Task: estimate the AM05 result for NaBiTi2O6 (C2/c).
Answer: mean atomic volume 15 Å³/atom

Task: estimate the LDA result for Sn₃HgPb₂S₆ (C2/m) (remark: doubtful: the gap is so narrow that the bands may be crossed or inverted).
Answer: calculated Eg (direct) 0.217 eV

Task: estimate the PET-OMat-S (machine-learned potential) result for AlGa₄In₃As₈ (Pm).
Answer: mean atomic volume 26 Å³/atom

Task: estimate the SevenNet-l3i5+D3(BJ) (machine-learned potential) result for SnMg₄SiO₈ (P3m1).
Answer: B0 109 GPa

Task: estimate the r2SCAN result for Pd₅Pt₂Fe₂Mn (P4/mmm) (in the MnFe₂Pt₂Ni₅ lattice).
Answer: calculated band gap 0.0 eV

Task: estimate the HSE06 result for Al₂Co₈MoTa (P3m1) (remark: doubtful).
Answer: ΔEf -0.1 eV/atom

Q: What does CHGNet 0.3.0 (machine-learned potential) give for α-PbCsCl₃ ((001)-plane biaxial strain: +1%)?
A: The mean atomic volume is 38 Å³/atom.
When unstrained PbCsCl3 (Pm-3m) is measured, the volume is 35.22 Å³/atom (diffraction).

Q: What does PBEsol give for Li2AgTaSeS3 (Cm) (Cm order with 50% unlike pairs)?
A: The ΔEf is -0.7 eV/atom.

Q: What does HSE06+D3(BJ) give for C₁₀H₈N₂O₂Te (P-1)?
A: The mean atomic volume is 11 Å³/atom.

Task: estimate the LDA result for shandite Sn₂Co₃S₂.
Answer: average DOS within approximately ±0.2 eV of the Fermi level 0.532 states/eV per atom, near-EF spin polarization 23.97 % and max. atomic spin moment ms 0.296 μB
When it is measured, the ordered moment is 0.269 μB (rhombohedral shandite-type kagome, for Co, 2 K, neutron powder diffraction).

Task: estimate the optB86b-vdW result for Co₇Ti₂ (Fmmm) (remark: doubtful: it includes the strain energy of another functional's geometry).
Answer: ΔEf -0.2 eV/atom

Q: What does TASK give for As₄Te₅ (P2₁/m) (at 2 gigapascals)?
A: The calculated Eg (direct) is 1.160 eV.